{"compound": "tetragonal hafnium titanium sulfide (HfTiS4)", "space_group": "#115", "method": "MACE-MPA-0 (machine-learned potential)", "remark": "without LO-TO splitting", "maximum zone-center phonon frequency (no LO-TO splitting) [cm^-1]": 329}
{"compound": "ScBAs2", "space_group": "Amm2", "method": "SevenNet-0 (machine-learned potential)", "remark": "without LO-TO splitting", "maximum zone-center phonon frequency (no LO-TO splitting) [cm^-1]": 774}
{"compound": "α-alane (aluminum hydride)", "system": "(10-10) plane strained biaxially by -2.25%", "method": "DFT-PBEsol", "remark": "without LO-TO splitting", "maximum zone-center phonon frequency (no LO-TO splitting) [cm^-1]": 1962}
{"compound": "antiperovskite La3InN", "space_group": "#221", "method": "DFT-r2SCAN", "remark": "without LO-TO splitting", "maximum zone-center phonon frequency (no LO-TO splitting) [cm^-1]": 294}
{"compound": "NiAs2", "space_group": "Fm-3m", "system": "+1.5% uniaxial strain along [110]", "method": "DFT-PBEsol", "remark": "without LO-TO splitting", "maximum zone-center phonon frequency (no LO-TO splitting) [cm^-1]": 183}
{"compound": "ThC", "space_group": "Fm-3m", "system": "on the lattice of ThN", "method": "DFT-r2SCAN", "remark": "without LO-TO splitting", "maximum zone-center phonon frequency (no LO-TO splitting) [cm^-1]": 267}
{"compound": "Sc2GaN3", "space_group": "Immm", "system": "+2.4% uniaxial strain along [100]", "method": "DFT-PBEsol", "remark": "without LO-TO splitting", "maximum zone-center phonon frequency (no LO-TO splitting) [cm^-1]": 571}
{"compound": "orthorhombic Al3B5Si", "space_group": "#38", "method": "PET-MAD-S 1.6 (machine-learned potential)", "remark": "without LO-TO splitting", "maximum zone-center phonon frequency (no LO-TO splitting) [cm^-1]": 937}
{"compound": "Y4GaAlSb6", "space_group": "Pm", "method": "PET-OMat-S (machine-learned potential)", "remark": "without LO-TO splitting", "maximum zone-center phonon frequency (no LO-TO splitting) [cm^-1]": 302}
{"compound": "ZnTe", "space_group": "F-43m", "system": "+1% biaxial strain in the (001) plane", "lab value": "unstrained ZnTe (zinc blende, F-43m): highest zone-centre phonon = 177 cm⁻¹ (single crystal, 300 K, off-resonance Raman)", "method": "DFT-PBEsol", "remark": "without LO-TO splitting", "maximum zone-center phonon frequency (no LO-TO splitting) [cm^-1]": 184}
{"compound": "monoclinic manganese cobalt arsenide (MnCoAs4)", "space_group": "#10", "method": "SevenNet-0 (machine-learned potential)", "remark": "without LO-TO splitting", "maximum zone-center phonon frequency (no LO-TO splitting) [cm^-1]": 273}
{"compound": "orthorhombic cobalt vanadium arsenide (CoVAs2)", "space_group": "#31", "method": "MACE-MPA-0 (machine-learned potential)", "remark": "without LO-TO splitting", "maximum zone-center phonon frequency (no LO-TO splitting) [cm^-1]": 281}
{"compound": "trigonal Sn3SSeTe", "space_group": "#156", "method": "PET-MAD-S 1.6 (machine-learned potential)", "remark": "without LO-TO splitting", "maximum zone-center phonon frequency (no LO-TO splitting) [cm^-1]": 184}
{"compound": "tetragonal zirconium tantalum carbide (ZrTaC2)", "space_group": "#123", "method": "DFT-PBE", "remark": "without LO-TO splitting", "maximum zone-center phonon frequency (no LO-TO splitting) [cm^-1]": 616}
{"compound": "TiSiC2", "space_group": "R3m", "system": "+1.6% uniaxial strain along [0001], other dimensions held", "method": "DFT-PBEsol", "remark": "without LO-TO splitting", "maximum zone-center phonon frequency (no LO-TO splitting) [cm^-1]": 729}
{"compound": "ZrSSe", "space_group": "P3m1", "system": "+1.2% uniaxial strain along [11-20]", "method": "optB88-vdW", "remark": "without LO-TO splitting", "maximum zone-center phonon frequency (no LO-TO splitting) [cm^-1]": 303}
{"compound": "cubic CSiO4", "space_group": "#216", "method": "SevenNet-0+D3(BJ) (machine-learned potential)", "remark": "without LO-TO splitting", "maximum zone-center phonon frequency (no LO-TO splitting) [cm^-1]": 1289}
{"compound": "monoclinic Sn6SiC5", "space_group": "#8", "method": "PET-OMAD-S (machine-learned potential)", "remark": "without LO-TO splitting", "maximum zone-center phonon frequency (no LO-TO splitting) [cm^-1]": 1577}
{"compound": "trigonal indium scandium nitride (InScN2)", "space_group": "#156", "system": "pressurized to 6 GPa", "method": "DFT-PBE", "remark": "without LO-TO splitting", "maximum zone-center phonon frequency (no LO-TO splitting) [cm^-1]": 571}
{"compound": "orthorhombic Zr3Ag3Zn2 intermetallic", "space_group": "#25", "method": "PET-OMat-S (machine-learned potential)", "remark": "without LO-TO splitting", "maximum zone-center phonon frequency (no LO-TO splitting) [cm^-1]": 199}
{"compound": "La2TiFeO6", "space_group": "P4/mmm", "method": "MACE-MPA-0 (machine-learned potential)", "remark": "without LO-TO splitting", "maximum zone-center phonon frequency (no LO-TO splitting) [cm^-1]": 604}
{"compound": "monoclinic Al4SeS3", "space_group": "#6", "method": "DFT-PBEsol", "remark": "without LO-TO splitting", "maximum zone-center phonon frequency (no LO-TO splitting) [cm^-1]": 482}
{"compound": "hexagonal Sr3BAsO3", "space_group": "#194", "method": "DFT-PBE", "remark": "without LO-TO splitting", "maximum zone-center phonon frequency (no LO-TO splitting) [cm^-1]": 1207}
{"compound": "rhombohedral Al2CTe", "space_group": "#160", "system": "+4.5% shear, axes [1-100] and [0001]", "method": "PET-OMat-S (machine-learned potential)", "remark": "without LO-TO splitting", "maximum zone-center phonon frequency (no LO-TO splitting) [cm^-1]": 675}